Computed values

Crystal & Space group & Case & measured & Theory & Remark & Result \\
\hline
InGaSSe2 & Cc & -1.5% biaxial strain in the (010) plane & - & r2SCAN meta-GGA & - & mean atomic volume 25.9 A^3/atom \\
orthorhombic W2CSi & Imm2 & - & - & DFT (PBEsol) & - & mean atomic volume 12.6 A^3/atom \\
monoclinic GaBiSe2 & C2/m & - & - & DFT (PBEsol) & - & mean atomic volume 25.1 A^3/atom \\
orthorhombic Sn2Pb2CGe3 & Pmm2 & - & - & r2SCAN meta-GGA & - & average DOS within approximately ±0.2 eV of the Fermi level 0.170 states/eV per atom; VRH shear modulus G 28.58 GPa; VRH-averaged elastic modulus E 73.31 GPa; ν (Hill average) 0.283; longitudinal sound speed in the polycrystalline material 3.710 km s⁻¹; transverse sound velocity v_t of the polycrystalline aggregate 2.042 km s⁻¹ \\
rhombohedral In4As3Sb & R3m & - & - & rev-vdW-DF2 & - & mean atomic volume 31.4 A^3/atom \\
cubic Ru7Al & Fm-3m & - & - & PBEsol+DMFT & - & largest lasting magnetic moment of any d shell in the paramagnetic regime 0.151 Bohr magnetons; largest instantaneous d-shell magnetic moment 1.596 Bohr magnetons; quasiparticle mass enhancement 1.237 \\
monoclinic BeZnTeS & Pm & - & - & SevenNet-l3i5+D3(BJ) (machine-learned potential) & - & E_form -0.59 eV atom⁻¹ \\
rhombohedral CaNi3 & R-3m & - & - & r2SCAN meta-GGA & without LO-TO splitting & top zone-centre optical mode 298 cm^-1 \\
HgS & P42/mnm & - & HgS (F-43m): volume 25.05 Å³/atom (diffraction) & MS0 & - & mean atomic volume 27.4 A^3/atom \\
CsRb3K2Tl2Te4 & Pm & - & - & r2SCAN meta-GGA & - & theoretical direct band gap 2.057 eV \\
tetragonal MgCdSn2Sb4 & I-4 & - & - & HSE06 hybrid DFT & - & E_form -0.16 eV atom⁻¹ \\
monoclinic Sr4CdHgAs4 & Cm & - & - & DFT (PBEsol) & - & VRH shear modulus G 25.60 GPa; VRH-averaged elastic modulus E 64.19 GPa; highest zone-center phonon frequency of the computed cell 182.2 cm^-1; mixing energy relative to Sr2CdAs2 and Sr2HgAs2 in the Cmc21 structure 0.057 meV per atom; ν (Hill average) 0.254; longitudinal sound speed in the polycrystalline material 3.679 km s⁻¹ \\
rhombohedral LuCuOS & R-3m & - & - & r2SCAN meta-GGA & - & CBM effective mass 0.32 m_0 \\
trigonal Hf2PtS6 & P-3m1 & -1% [11-20] uniaxial strain & - & r2SCAN+D3(BJ) & - & mean atomic volume 21.0 A^3/atom \\
orthorhombic In4Sn3Pb & C222 & - & - & AM05 & - & E_form 0.01 eV atom⁻¹ \\
monoclinic sodium nickel oxide & P21/c & sheared by +4.5% between the [100] and [010] axes & - & r2SCAN+rVV10 & - & net magnetic moment μ 0.25 μB/atom \\